Calculated properties

We ran DFT (r2SCAN) on B-Ta2O5 (ε_biax = +0.75% in the (010) plane) and found that its maximum distance from O to its first-shell neighbors is 2.155 Å and its out-of-plane strain ε_⊥ for the (010) orientation is -0.620 %. We ran PBE0 on Y2InAlN4 (P2/m, no. 10) and found that its calculated band gap E_g is 3.33 eV. When Fe2Pd3Ag3 (P4mm, no. 99) is calculated with SevenNet-l3i5 (machine-learned potential), the lowest zone-center optical phonon frequency (negative if imaginary) is 58.96 cm^-1. When Cd8S5Se3 (P3m1, no. 156) is calculated with HSE06@PBE, the calculated smallest direct gap is 1.516 eV. When ScInAlN3 (P3m1, no. 156) (under uniaxial strain of +0.75% in the [11-20] direction) is calculated with DFT (PBEsol) (remark: doubtful), the electron band mass is 0.59 m_0. We ran DFT (PBEsol) on CdZnGa4O8 (F-43m, no. 216) (P = 5 GPa) and found that its atomic volume is 10.7 Å³ per atom. We ran DFT (PBEsol) on Pt3NiSi4 (P2_1/m, no. 11) (+3.6% shear deformation between [100] and [010]) and found that its D(E) averaged from about 0.4 eV below to about 0.4 eV above E_F is 0.265 states/eV per atom, its ΔE vs. the undeformed cell is 4.393 meV atom⁻¹ and its shear stress is 2.787 GPa. We ran SevenNet-0 (machine-learned potential) on MnNiAl2 (P4/mmm, no. 123) and found that its atomic volume is 12.3 Å³ per atom. When D022 MoAl3 is calculated with PET-MAD-S 1.6 (machine-learned potential), the atomic volume is 14.8 Å³ per atom. In the lab, MoAl3 (Cm) shows a volume of 15.11 Å³/atom (diffraction). We ran DFT (PBEsol) on NiAuCo2In2 (P3m1, no. 156) and found that its D(E) averaged from about 0.2 eV below to about 0.2 eV above E_F is 0.862 states/eV per atom, its spin polarization near the Fermi level is -42.61 % and its largest single-site spin moment (m_max) is 0.893 μ_B. When HfSSe (C2/m, no. 12) is calculated with DFT-LDA (remark: doubtful), the electron band mass is 0.44 m_0. We ran PBE0@PBE on In2AlGaN4 (P3m1, no. 156) and found that its calculated band gap E_g is 2.36 eV. When HfZr5N6 (P2/m, no. 10) is calculated with PET-OMat-S (machine-learned potential), the lowest zone-center optical phonon frequency (negative if imaginary) is 112.0 cm^-1. When Ba2ZrHfO6 (P4/mmm) is calculated with DFT (PBE), the elastic stiffness c33 is 300.8 GPa and the elastic stiffness c44 is 89.44 GPa. We ran DFT (PBEsol) on Li3CrS4 (P-43m, no. 215) and found that its elastic stiffness c44 is 2.31 GPa, its largest single-site spin moment (m_max) is 0.875 μ_B and its ν_VRH is 0.315. We ran DFT (PBE) on Ta3S4 (C2/m, no. 12) and found that its mass per unit volume is 9.093 g/cm^3, its average distance from each atom to its closest neighbor is 2.482 Å, its lattice parameter along the a axis is 13.59 Å, its cell length b is 3.243 Å, its cell length c is 6.079 Å and its β angle of the conventional unit cell is 113.8 °. We ran DFT (PBEsol) on Ba2ZrTiO6 (Fm-3m, no. 225) (ε_biax = -1.6% in the (110) plane) (remark: without LO-TO splitting) and found that its highest optical phonon frequency at Γ is 808 cm^-1. We ran DFT (r2SCAN) on InAl2GaN3Sb (P1, no. 1) and found that its calculated band gap E_g is 0.00 eV. When SiIn (I-4m2, no. 119) is calculated with DFT-LDA, the E_f is 0.38 eV/atom. We ran PBE0 on marcasite FeS2 (Pnnm) and found that its calculated band gap E_g is 2.81 eV. We ran SevenNet-l3i5 (machine-learned potential) on Cs2LiVO4 (Cmc2_1, no. 36) (+2% (001) biaxial strain, out-of-plane dimension fixed) and found that its ΔE vs. the undeformed cell is 2.845 meV atom⁻¹ and its mean in-plane normal stress in the tension-positive convention is 1.079 GPa. When HfZrMo4 (F-43m, no. 216) is calculated with DFT (PBEsol), the lowest zone-center optical phonon frequency (negative if imaginary) is 139.1 cm^-1. We ran PBE+U on FeCoC2O6 (R-3, no. 148) (ε_biax = -2.4% in the (0001) plane) and found that its net magnetization is 0.70 μB per atom. When TaVC (P3m1) is calculated with PET-OMat-S (machine-learned potential), the bulk elastic modulus is 221 GPa. We ran DFT (PBE) on V2Pd2AgSb4 (I4/mmm) and found that its net magnetization is 0.00 μB per atom. When In2GaAlAs4 (Cm, no. 8) is calculated with DFT (r2SCAN), the lowest zone-center optical phonon frequency (negative if imaginary) is 48.28 cm^-1. When TlSe-type TlInS2 (I4/mcm) (+3% shear strain between [001] and [100]) is calculated with HSE06@PBE, the calculated band gap E_g is 1.43 eV. As measured, unstrained TlInS2 (C2/c) has a band gap of 2.2 eV (indirect). When Sc2InGaO6 (R3, no. 146) is calculated with MACE-MPA-0+D3(BJ) (machine-learned potential) (remark: without LO-TO splitting), the highest optical phonon frequency at Γ is 631 cm^-1. We ran hybrid DFT (HSE06) on Sr2HfPbO6 (I4/m, no. 87) and found that its calculated smallest direct gap is 4.005 eV. When TaRuCoTi (P4mm, no. 99) is calculated with DFT (PBE), the D(E) averaged from about 0.2 eV below to about 0.2 eV above E_F is 0.700 states/eV per atom, the average Fermi velocity is 2.892 10⁵ m/s, the spin polarization near the Fermi level is 28.87 %, the unscreened plasma energy averaged over polarisation directions is 4.149 eV, the Drude plasma frequency for light polarized in the basal plane is 4.263 eV and the bulk resistivity × MFP, directional mean is 12.62 10⁻¹⁶ Ω m². We ran DFT (PBE) on TiO2 (P3_121, no. 152) (under uniaxial strain of -0.5% in the [11-20] direction) (remark: doubtful) and found that its hole effective mass (harmonic mean over directions) is 1.697 m_0. In experiments on unstrained TiO2 (anatase, I41/amd), the hole mass is 0.8 m_e (298 K). When PbSnO2 (P4/nmm, no. 129) (ε_biax = +0.8% in the (001) plane) is calculated with PBE+D3(BJ), the out-of-plane strain ε_⊥ for the (001) orientation is -0.854 %.